SO3 (sulfur trioxide) (Ama2) by r²SCAN+rVV10 -> atomic volume 12.6 Å³/atom [observed: SO3 (Pna21): volume 14.34 Å³/atom (diffraction)]
VCrIrAl (F-43m) by DFT-r2SCAN -> atomic volume 13.4 Å³/atom